{"formula": "B2Al2P3Sb", "sg": "Cm", "xc": "r2SCAN", "atomic volume [A^3/atom]": 17.6}
{"formula": "Au2SbSe", "sg": "R-3m", "xc": "PET-MAD-S 1.6 (machine-learned potential)", "atomic volume [A^3/atom]": 21.8}
{"formula": "rhodochrosite (MnCO3)", "sg": "R-3c", "case": "-2% uniaxial strain along [0001]", "xc": "PBEsol", "atomic volume [A^3/atom]": 9.9, "observed": "unstrained MnCO3 (R-3c): volume 10.32 Å³/atom (diffraction)"}
{"formula": "Sn2Mo15Se19", "sg": "R-3c", "case": "-2% biaxial strain parallel to (0001)", "xc": "PBEsol", "atomic volume [A^3/atom]": 20.9}